PBEsol run on stannite-type Cu2ZnSiS4 finished: mean electron effective mass = 0.20 m_e
MACE-MPA-0 (machine-learned potential) run on TaNb2Ni2Al7 (space group Cm) finished: bulk modulus = 159 GPa
PBEsol run on orthorhombic CaCu3InS4 (space group Ama2, no. 40) finished: hole mass (harmonic mean over directions) = 0.690 m_e, median energy of the optical transitions = 4.015 eV
r²SCAN run on cubic Ca2Ta2O7 (space group Fd-3m, no. 227) finished: volume = 13 Å³/atom; vs lab value: volume = 12.67 Å³/atom (diffraction)
AM05 run on trigonal CsRbHg2SbP (space group P-3m1, no. 164) finished: formation energy = -0.4 eV/atom
MACE-MPA-0 (machine-learned potential) run on antiperovskite Ca3SnO (space group Pm-3m), -1.5% uniaxial strain along [111] finished: energy relative to the unstrained cell = 2.040 meV/atom, uniaxial stress, positive in tension = -1.882 GPa
LDA run on monoclinic Ca2CdO3 (space group C2/m, no. 12) (remark: doubtful: it includes the strain energy of another functional's geometry) finished: energy relative to the Immm order = 1.363 meV/atom
r²SCAN run on orthorhombic HfZr2Ru4Ge2Si2 (space group Immm, no. 71) finished: elastic Debye temperature = 409.8 K
HSE12s+SOC run on trigonal Mg3Pd4Al2 (space group P-3m1, no. 164), with the lattice vectors of Mg3Pd4Hg2 (remark: doubtful) finished: density of states within about 0.2 eV of the Fermi level = 0.304 states/eV per atom
r²SCAN0 run on orthorhombic CO2 (space group Pbcn, no. 60) finished: calculated smallest direct gap = 9.469 eV
r²SCAN run on tetragonal PbSnS2 (space group P4/mmm, no. 123) finished: density = 6.312 g/cm³, mean distance to the nearest neighbour = 2.949 Å, lattice constant a = 4.171 Å, lattice constant c = 5.899 Å, mean distance from the Sn site to its 6 nearest neighbours = 2.949 Å; vs lab value: PbSnS2 (teallite, Pnma): density = 6.4 g/cm³
r²SCAN run on trigonal InGa4AlN6 (space group P3, no. 143), -1% uniaxial strain parallel to [0001] finished: lattice constant a = 5.613 Å, lattice constant c = 5.183 Å, density = 5.926 g/cm³, mean distance to the nearest neighbour = 1.933 Å, shortest distance from In to its first shell of neighbours = 2.139 Å, longest distance from In to its first shell of neighbours = 2.169 Å